Simulation summary

cubic HgY in Pm3̄m, cubic by WC → volume 25 A^3/atom [measured: volume = 24.92 Å³/atom (diffraction)]
vacancy-ordered double perovskite Cl₆Rb₂Sn by DFT-r2SCAN → a 10.16 angstrom, theoretical density 3.185 g/cm3, mean NN distance 2.702 angstrom [measured: a = 10.12 Å (K2PtCl6 type (J11))]
tetragonal GeSi₂ in I4̄m2, tetragonal by DFT-PBEsol → computed band gap 0.4 eV
orthorhombic GaN₆Sc₄Y in Cmmm, orthorhombic by r2SCAN+rVV10 → hole effective mass (harmonic mean over directions) 0.364 m_e